WC predicts that Au7Sn (Fm-3m) (on the lattice of Pt7Sn) has a DOS within ~0.2 eV of EF of 0.293 states/eV per atom.
r²SCAN gives hexagonal S2Se2TaW (P-6m2, #187) a DOS within ~0.2 eV of EF of 0.409 states/eV per atom.
MS1 gives trigonal C4Nb2SiTi (P3m1, #156) a DOS within ~0.2 eV of EF of 0.465 states/eV per atom.
optB86b-vdW predicts that trigonal PPb (P-3m1, #164) (remark: doubtful) has a DOS within ~0.2 eV of EF of 0.543 states/eV per atom.
SCAN+rVV10 predicts that Hf2TiMnAl3 (P6mm) (+2% uniaxial strain along [11-20]) (remark: doubtful) has a DOS within ~0.2 eV of EF of 0.501 states/eV per atom, a spin polarization P close to the Fermi level of 39.88 %, a maximum spin magnetic moment on a single atom of 3.359 μB, an E_strain of 3.778 meV per atom and a longitudinal stress in uniaxial tension (+) or compression (−) of 3.501 GPa.
r²SCAN predicts that γ′-tetracobalt nitride (+0.8% biaxial strain in the (001) plane) has a DOS within ~0.2 eV of EF of 0.971 states/eV per atom, a spin polarization P close to the Fermi level of -79.95 %, a maximum spin magnetic moment on a single atom of 2.103 μB, an E_strain of 1.829 meV per atom and an average in-plane normal stress (+ tensile, − compressive) of 3.616 GPa. Experimentally, Co4N (Pm-3m) has an ordered moment of 1.48 μB (film, for Co, 300 K, XMCD).
r2SCAN+D3(BJ)+SOC predicts that monoclinic HfSe4V (P2/m, #10) has a DOS within ~0.2 eV of EF of 0.335 states/eV per atom, a maximum spin magnetic moment on a single atom of 1.482 μB and a maximum absolute site-resolved orbital moment m_orb of 0.017 μB.
LDA (VWN) gives Ir5In (P-62m) a DOS within ~0.2 eV of EF of 0.920 states/eV per atom.
SCAN predicts that Ni7Zn (Fm-3m) has a DOS within ~0.2 eV of EF of 0.936 states/eV per atom, a spin polarization P close to the Fermi level of -64.77 % and a maximum spin magnetic moment on a single atom of 0.767 μB.
OFR2 gives TaMo4 (R-3m) a DOS within ~0.2 eV of EF of 0.471 states/eV per atom.
rev-vdW-DF2 gives monoclinic ordered Zr0.5Ti0.5MoSi2 (Pm, #6) a DOS within ~0.2 eV of EF of 0.553 states/eV per atom.
rev-vdW-DF2 predicts that orthorhombic CNZr2 (Pmma, #51) has a DOS within ~0.2 eV of EF of 0.394 states/eV per atom.
r²SCAN predicts that Ta2Au2In (I4/mmm) has a DOS within ~0.2 eV of EF of 0.801 states/eV per atom, a Drude plasma energy ħω_p averaged over directions of 5.461 eV, an ωp (basal plane) of 5.972 eV, a Drude plasma energy ħω_p along the c axis of 4.258 eV, a bulk resistivity × MFP, directional mean of 9.031 10⁻¹⁶ Ω m² and a basal-plane ρλ of 7.661 10⁻¹⁶ Ω m².
SCAN gives SnGe3C2 (Cm) (at 8 GPa) a DOS within ~0.2 eV of EF of 0.253 states/eV per atom.
r²SCAN gives tetragonal Pd2SbSc (I4/mmm, #139) a DOS within ~0.2 eV of EF of 0.200 states/eV per atom, a mean Fermi speed of 3.547 10⁵ m/s, a Drude plasma energy ħω_p along the c axis of 1.985 eV, a bulk resistivity × MFP, directional mean of 54.40 10⁻¹⁶ Ω m², a basal-plane ρλ of 57.34 10⁻¹⁶ Ω m² and a ρλ along the c-axis of 49.34 10⁻¹⁶ Ω m².
r²SCAN gives palladium (Pd) (+0.8% biaxial strain in the (110) plane) a DOS within ~0.2 eV of EF of 2.170 states/eV per atom, a mean Fermi speed of 2.888 10⁵ m/s, a Drude plasma energy ħω_p averaged over directions of 7.268 eV, a bulk resistivity × MFP, directional mean of 4.482 10⁻¹⁶ Ω m², an E_strain of 1.274 meV per atom and an average in-plane normal stress (+ tensile, − compressive) of 1.767 GPa. Measurements on unstrained Pd (Fm-3m) find a plasma energy of 5.67 eV (from infrared Drude fit, optical).
GGA-PBEsol gives trigonal Au2Ge2ScY (P3m1, #156) (+0.8% biaxial strain in the (0001) plane) (remark: doubtful: the average over energy may be far from the value at the Fermi level itself, and can even change the other way) a DOS within ~0.2 eV of EF of 0.267 states/eV per atom.
GGA-PBEsol gives cubic CuRhYZn (F-43m, #216) (on the lattice of YRhPdZn) a DOS within ~0.2 eV of EF of 0.572 states/eV per atom and a mean Fermi speed of 5.649 10⁵ m/s.
LDA (VWN) gives 1T-vanadium disulfide (P-3m1, #164) (+1.12% shear strain between [11-20] and [0001]) a DOS within ~0.2 eV of EF of 0.848 states/eV per atom, a mean Fermi speed of 2.652 10⁵ m/s and a maximum spin magnetic moment on a single atom of 0.000 μB.
r2SCAN+rVV10 gives Pt2Mo-type Ni2V (+3% uniaxial strain along [001], other dimensions held) a DOS within ~0.2 eV of EF of 0.807 states/eV per atom, a mean Fermi speed of 3.639 10⁵ m/s, an E_strain of 12.10 meV per atom and a longitudinal stress in uniaxial tension (+) or compression (−) of 11.23 GPa.
r2SCAN+SOC predicts that La2In3Ge (Pmm2) (remark: doubtful) has a DOS within ~0.2 eV of EF of 0.421 states/eV per atom.
r2SCAN+rVV10 gives tetragonal Fe2Mg2Y (I4/mmm, #139) a DOS within ~0.2 eV of EF of 0.568 states/eV per atom, a spin polarization P close to the Fermi level of -21.53 % and a maximum spin magnetic moment on a single atom of 2.457 μB.
r²SCAN predicts that orthorhombic Al3Ru (Cmcm, #63) (on the lattice of NiAl3) has a DOS within ~0.2 eV of EF of 0.348 states/eV per atom.
r²SCAN gives tetragonal AgPdY2 (P4/mmm, #123) a DOS within ~0.2 eV of EF of 0.723 states/eV per atom.